Computed values

| Formula | Space group | Method | Computed bandgap [eV] | measured |
|---|---|---|---|---|
| CsAg2Te3 | P21/m | HSE06 | 0.00 | - |
| NbSb6O12 | R-3 | r²SCAN | 0.00 | - |
| As2Te2S | R-3m | r2SCAN+D4 | 0.79 | - |
| LaYO2(O2) | Cm | DD-r2SCANH with spin-orbit coupling | 6.55 | - |
| double perovskite Ca2ScSbO6 | - | HSE06 | 5.85 | - |
| KNb3O8 | P21/c | HSEsol | 4.52 | KNb3O8 (Cmcm): optical gap 3.7 eV (at an unstated temperature, on a powder) |
| tantalum(II) oxide | Pm-3m | r²SCAN | 0.00 | - |
| Cu2AlSe3 | Cc | HSE06 | 0.00 | - |
| beta-diboron trioxide | Cmc21 | r²SCAN | 9.36 | B2O3 (α, hexagonal, P3121): band gap 9.0 eV |
| Mg3ZnGa3 | C2/m | r²SCAN | 0.00 | - |
| MgZnS2 | P-4m2 | r2SCAN+rVV10 | 3.21 | - |
| ordered GeTe0.25Se0.75 | R3m | HSE06 | 0.36 | - |